DFT results

AgMg2RbSb2 (P4mm, tetragonal) by HISS → density of states within about 0.4 eV of the Fermi level 0.093 states/eV per atom
Ti3Te2 (I4/mmm) by r²SCAN+D3(BJ)-ATM → density of states within about 0.4 eV of the Fermi level 0.771 states/eV per atom
AlIn2MgSr2 (P1, triclinic) by HSE → density of states within about 0.4 eV of the Fermi level 0.354 states/eV per atom
NbS8SnWZr (P-1, triclinic) by GGA-PBEsol → density of states within about 0.4 eV of the Fermi level 0.360 states/eV per atom, shear modulus (Hill average) 27.80 GPa, Young's modulus (Hill average) 66.31 GPa, Poisson's ratio (Hill average) 0.193, longitudinal speed of sound in a polycrystal 3.906 km/s, transverse speed of sound in a polycrystal 2.410 km/s
Al3Au4GaMg4 (P-43m, cubic) by SCAN → density of states within about 0.4 eV of the Fermi level 0.374 states/eV per atom
HfNbSe8Zr2 (C2/m, monoclinic), (100) in-plane biaxial strain of +2% by r²SCAN+rVV10 → density of states within about 0.4 eV of the Fermi level 0.352 states/eV per atom, energy relative to the unstrained cell 5.169 meV/atom, mean in-plane stress, positive in tension 1.613 GPa
CN5Nb5Ti (P3m1, trigonal) by r²SCAN+rVV10 → density of states within about 0.4 eV of the Fermi level 0.413 states/eV per atom
NbNiTi2 (Cmmm, orthorhombic) by HSE → density of states within about 0.4 eV of the Fermi level 0.817 states/eV per atom
HfInTi2 (Cmmm, orthorhombic) by optB88-vdW → density of states within about 0.4 eV of the Fermi level 1.227 states/eV per atom
NbRu3 (R-3m, rhombohedral) by r²SCAN+rVV10 → density of states within about 0.4 eV of the Fermi level 1.058 states/eV per atom
AlTe (Fm-3m, cubic) by MS2 → density of states within about 0.4 eV of the Fermi level 0.368 states/eV per atom
Lu3S4 (C2/m, monoclinic) by r²SCAN → density of states within about 0.4 eV of the Fermi level 0.228 states/eV per atom, highest zone-centre vibration of the computed cell 345.3 cm⁻¹
Ge4MoTaTi6 (C2/m, monoclinic) by HSE → density of states within about 0.4 eV of the Fermi level 0.571 states/eV per atom
AsCu3S4 (Pmn21, orthorhombic), +1% biaxial (100) strain at constant perpendicular cell length by BEEF-vdW → density of states within about 0.4 eV of the Fermi level 0.184 states/eV per atom
As2Ga5In3N6 (P3m1, trigonal) by HSE → density of states within about 0.4 eV of the Fermi level 0.077 states/eV per atom
Fe4ScTi (F-43m, cubic) by HSE (remark: doubtful) → density of states within about 0.4 eV of the Fermi level 0.202 states/eV per atom, spin polarisation near the Fermi level 18.90 %, largest spin moment on one atom 2.753 μB
gamma-AgMgSb by r²SCAN-L → density of states within about 0.4 eV of the Fermi level 0.138 states/eV per atom
Zn3Pt6CoNi2 (C2/m) by PBEsol+SOC → density of states within about 0.4 eV of the Fermi level 0.866 states/eV per atom, largest spin moment on one atom 1.807 μB, largest orbital moment on one atom, in size 0.120 μB
RuZr (R-3m) by GGA-PBEsol → density of states within about 0.4 eV of the Fermi level 0.371 states/eV per atom, shear modulus (Hill average) 85.99 GPa, Young's modulus (Hill average) 225.6 GPa, highest zone-centre vibration of the computed cell 213.8 cm⁻¹, Poisson's ratio (Hill average) 0.312, longitudinal speed of sound in a polycrystal 5.765 km/s
Au3Ti (Fmmm, orthorhombic) by HSE → density of states within about 0.4 eV of the Fermi level 0.551 states/eV per atom
In2LaRh2Zn (Cccm, orthorhombic) by HSEsol (remark: doubtful) → density of states within about 0.4 eV of the Fermi level 0.473 states/eV per atom
AlRu (P4/mmm, tetragonal) by GGA-PBEsol → density of states within about 0.4 eV of the Fermi level 0.754 states/eV per atom, shear modulus (Hill average) 115.8 GPa, Young's modulus (Hill average) 295.8 GPa, highest zone-centre vibration of the computed cell 363.0 cm⁻¹, Poisson's ratio (Hill average) 0.277, longitudinal speed of sound in a polycrystal 6.821 km/s; vs lab value: AlRu (Pm-3m): shear modulus = 106 GPa (polycrystal, experimental column of Table 8), Young's modulus = 271 GPa (polycrystal, experimental column of Table 8), Poisson's ratio = 0.28 (polycrystal, experimental column of Table 8)
Os2Si2Y (I4/mmm, tetragonal) by GGA-PBEsol → density of states within about 0.4 eV of the Fermi level 0.572 states/eV per atom, highest zone-centre vibration of the computed cell 435.7 cm⁻¹
InSb-IV (Cmcm, orthorhombic), uniaxial strain ε = +1.2% along [001] by HSE → density of states within about 0.4 eV of the Fermi level 0.307 states/eV per atom
CdCuO3Zn (P-3m1, trigonal) by r²SCAN → density of states within about 0.4 eV of the Fermi level 0.358 states/eV per atom, spin polarisation near the Fermi level -98.21 %, largest spin moment on one atom 0.631 μB
Br2F2KTi (P4/mmm, tetragonal) by GGA-PBEsol → density of states within about 0.4 eV of the Fermi level 0.409 states/eV per atom, spin polarisation near the Fermi level 96.35 %, highest zone-centre vibration of the computed cell 466.9 cm⁻¹, largest spin moment on one atom 0.748 μB
Y4Zr2C5N (Cm) by GGA-PBEsol → density of states within about 0.4 eV of the Fermi level 0.519 states/eV per atom, shear modulus (Hill average) 102.7 GPa, Young's modulus (Hill average) 255.4 GPa, highest zone-centre vibration of the computed cell 568.3 cm⁻¹, energy of mixing from Y2ZrN3 and Y2ZrC3 in the P-3m1 structure 4.509 meV/atom, Poisson's ratio (Hill average) 0.244
HfZrNi4B4 (Cmmm) by vdW-DF → density of states within about 0.4 eV of the Fermi level 0.561 states/eV per atom
HfNb3V2N6 (P3m1) by BEEF-vdW → density of states within about 0.4 eV of the Fermi level 0.357 states/eV per atom
MoSnPb (Ima2) by WC → density of states within about 0.4 eV of the Fermi level 0.569 states/eV per atom
AgCaGe2Mn (F222, orthorhombic) by r²SCAN → density of states within about 0.4 eV of the Fermi level 0.286 states/eV per atom, spin polarisation near the Fermi level 6.18 %, largest spin moment on one atom 4.032 μB, energy of mixing from CaAg2Ge2 and CaMn2Ge2 in the I4/mmm structure -19.15 meV/atom
CuPSe (Pnma) by rSCAN → density of states within about 0.4 eV of the Fermi level 0.185 states/eV per atom